DFT results

IrAu2Zn5 (C2/m), neutral B interstitial, 32-atom cell
functional: vdW-DF2
density of states within about 0.4 eV of the Fermi energy: 0.275 states/eV per atom

ZrTaMo2S8 (P-6m2), As substituting for S (site 1 of 4), 1 in 32
functional: MS0
density of states within about 0.4 eV of the Fermi energy: 0.288 states/eV per atom

Pd6Sb2P(10-10) surface (P-62m, hexagonal), film thickness 18.0 Å
functional: DFT (PBEsol)
surface energy γ: 0.81 J m⁻²

WPd2 (I4/mmm, tetragonal)
functional: DFT (r2SCAN)
density of states within about 0.4 eV of the Fermi energy: 0.690 states/eV per atom

Ti3Co2Cu3 (P-62m)
functional: DFT (LDA)
density of states within about 0.4 eV of the Fermi energy: 0.733 states/eV per atom

Pd4AuCu(101) surface (P4/mmm, tetragonal), film thickness 10.7 Å
functional: r2SCAN+SOC
remark: doubtful: it includes the strain energy of another functional's geometry
surface energy γ: 1.65 J m⁻²

AgZnVO4(100) surface (I-4, tetragonal), film thickness 5.1 Å
functional: HISS
ionisation energy: 8.45 eV

Ta2WAl (P4/mmm)
functional: DFT (r2SCAN)
bulk elastic modulus: 209 GPa

BaSr2Mg2In2 (R-3m), (11-20) surface, 7.8 Å film
functional: SG4
density of states within about 0.2 eV of the Fermi energy: 1.109 states/eV per atom

LaAuOS (P21, monoclinic), N on the O site (site 2 of 2), 1 in every 8 substituted
functional: MACE-MPA-0 (machine-learned potential)
remark: doubtful
energy of substitution: 4.50 eV

TiPt2Cu(100) surface (I4/mmm, tetragonal), film thickness 7.8 Å
functional: DFT (r2SCAN)
WF: 4.86 eV

K2NiF4-type barium orthostannate, Rh on the Sn site, 1 in every 5 substituted
functional: B3PW91
calculated largest energy gap near the Fermi level: 2.386 eV
calculated energy gap between occupied and unoccupied states: 0.000 eV
M_tot per cell: 1 Bohr magnetons
maximum site-projected spin moment: 0.595 Bohr magnetons

CdPbO3(0001) surface (R-3, rhombohedral), film thickness 10.0 Å
functional: DFT (r2SCAN)
E_vac − E_CBM: 5.67 eV

CaTi2O4 (Cmcm)
functional: DFT (r2SCAN)
lattice constant a: 3.072 Å
b lattice parameter: 9.703 Å
lattice constant c: 10.03 Å
ρ: 4.438 g/cc
average distance from each atom to its closest neighbor: 2.044 Å
average bond length from Ca to its 6 closest atoms: 2.359 Å
expt.: a = 3.136, b = 9.727, c = 9.976 Å (diffraction, on the paper's own axes)

PbFCl-type NdSF(100) surface, film thickness 5.8 Å
functional: HSE12
calculated energy band gap: 3.00 eV
expt.: bulk NdSF (tetragonal, PbFCl type, P4/nmm): optical gap 2.6 eV (diffuse reflectance)

CdHgOSe(100) surface (Pca21, orthorhombic), film thickness 6.7 Å
functional: HSE12s+SOC
calculated lowest direct band-gap energy E_dir: 1.533 eV